Calculated properties

[OFR2] zincblende CdS: atomic volume = 24.9 Å³/atom [lab value: volume 24.81 Å³/atom (diffraction)]